HSE06@PBE predicts that Sr$_{2}$BiNbO$_{6}$ (strontium bismuth niobium oxide) (I4/m, tetragonal) (under 2.5 GPa) has a theoretical min. direct gap of 3.402 eV. DFT-LDA gives a sheet of Sb2S3 a theoretical min. direct gap of 0.954 eV. WC gives half-Heusler TaFeSb (biaxially strained by -0.5% in the (001) plane) a theoretical min. direct gap of 1.518 eV. HSE06@PBE gives CaZrO$_{3}$ (calcium zirconium oxide) (I4/mcm, tetragonal) a theoretical min. direct gap of 5.663 eV. HSE06@PBE predicts that Ge3N4 (P31c) has a theoretical min. direct gap of 3.733 eV. HSE06@PBE predicts that Ga$_{3}$P$_{2}$As (Imm2, orthorhombic) (uniaxial strain ∥ [001]: +1.2%) has a theoretical min. direct gap of 1.771 eV. HSE06@PBE gives Mg4H2O5 (P-3m1) (+1.5% uniaxial strain along [1-100]) a theoretical min. direct gap of 6.057 eV. As measured, unstrained ZnSnO3 (R-3) has an optical gap of 3.7 eV (at an unstated temperature, by optical absorption). DFT-LDA predicts that ZnSnO$_{3}$ (zinc tin oxide) (C2/m, monoclinic) (uniaxial strain ∥ [001]: -1.5%) has a theoretical min. direct gap of 0.924 eV.